First-principles data

AcCH (C2/m, monoclinic)
functional: DFT-HSE06
calculated band gap with spin-orbit coupling: 0.00 eV

Ba2 Ga4 Mg1 Sn3 (P-4m2, tetragonal)
functional: DFT-r2SCAN
calculated band gap with spin-orbit coupling: 0.00 eV

Ir2 Ni1 (Immm, orthorhombic)
functional: DFT-r2SCAN
calculated band gap with spin-orbit coupling: 0.00 eV

Co1 Sc1 Sn3 (Cmmm, orthorhombic)
functional: DFT-r2SCAN
calculated band gap with spin-orbit coupling: 0.00 eV

La2Pt6ZnB (R-3m)
functional: DFT-r2SCAN
calculated band gap with spin-orbit coupling: 0.00 eV

In1 Sb1 Sn1 (R3m, rhombohedral)
functional: DFT-HSE06
calculated band gap with spin-orbit coupling: 0.00 eV

Ga2 La1 Pt2 Sc1 (P-3m1, trigonal)
functional: DFT-r2SCAN
calculated band gap with spin-orbit coupling: 0.00 eV

Sc6P2Te3S (C2/m)
functional: DFT-r2SCAN
calculated band gap with spin-orbit coupling: 0.00 eV

Ca2 Pd1 Sn2 (P4/mbm, tetragonal)
functional: DFT-r2SCAN
calculated band gap with spin-orbit coupling: 0.00 eV

Ra2PtScO6 (Fm-3m)
functional: DFT-r2SCAN
calculated band gap with spin-orbit coupling: 0.00 eV

La6BiAs2P3 (C2/m)
functional: DFT-HSE06
calculated band gap with spin-orbit coupling: 0.00 eV

Ir1 O3 (R-3c, rhombohedral)
functional: DFT-HSE06
calculated band gap with spin-orbit coupling: 0.00 eV

Bi2 Ga1 In3 (Pmc21, orthorhombic)
functional: r²SCAN+rVV10
calculated band gap with spin-orbit coupling: 0.00 eV

Mg2HfTi (R3m)
functional: DFT-r2SCAN
calculated band gap with spin-orbit coupling: 0.00 eV

Pt2 Sn1 Y2 (Cmmm, orthorhombic)
functional: DFT-r2SCAN
calculated band gap with spin-orbit coupling: 0.00 eV

Ba3GaSb2O9 (P-3m1)
functional: DFT-r2SCAN
calculated band gap with spin-orbit coupling: 0.00 eV

Fe3 Ir6 Rh1 (P21/m, monoclinic)
functional: DFT-r2SCAN
calculated band gap with spin-orbit coupling: 0.00 eV

Au5 Pd2 Zn5 (C2/m, monoclinic)
functional: DFT-r2SCAN
calculated band gap with spin-orbit coupling: 0.00 eV

Al5 Ir2 La1 (Immm, orthorhombic)
functional: DFT-r2SCAN
calculated band gap with spin-orbit coupling: 0.00 eV

Al4 Ca2 Ir1 Pt3 (P-4m2, tetragonal)
functional: DFT-r2SCAN
calculated band gap with spin-orbit coupling: 0.00 eV

Ca2 Mg1 Pd3 Sb4 (P-4m2, tetragonal)
functional: DFT-HSE06
calculated band gap with spin-orbit coupling: 0.00 eV

In1 Te1 (P63/mmc, hexagonal)
functional: DFT-HSE06
calculated band gap with spin-orbit coupling: 0.00 eV
expt.: In1 Te1 (I4/mcm): band gap 0.22 eV (polycrystal, optical absorption)

Ba2TmReO6 (Fm-3m)
functional: DFT-r2SCAN
remark: 4f levels left out
calculated band gap with spin-orbit coupling: 0.00 eV

W4Cr9 (R-3m)
functional: DFT-r2SCAN
calculated band gap with spin-orbit coupling: 0.00 eV

In1 Te1 Y3 (P21/m, monoclinic)
functional: r²SCAN+rVV10
calculated band gap with spin-orbit coupling: 0.00 eV

Sc3Co2NiSn3 (P-62m)
functional: DFT-r2SCAN
calculated band gap with spin-orbit coupling: 0.00 eV

B2 Co5 Hf3 (P4/mbm, tetragonal)
functional: DFT-r2SCAN
calculated band gap with spin-orbit coupling: 0.00 eV

LiPuBi (P63/mmc)
functional: DFT-r2SCAN
calculated band gap with spin-orbit coupling: 0.00 eV

Pd3 Sb1 Sr2 (R-3m, rhombohedral)
functional: DFT-r2SCAN
calculated band gap with spin-orbit coupling: 0.00 eV

CrHf3S8 (R-3m)
functional: r²SCAN+rVV10
calculated band gap with spin-orbit coupling: 0.00 eV

Al2 Pt1 Ru1 (P4/mmm, tetragonal)
functional: DFT-r2SCAN
calculated band gap with spin-orbit coupling: 0.00 eV

CsHPo (Amm2)
functional: r²SCAN+rVV10
calculated band gap with spin-orbit coupling: 0.00 eV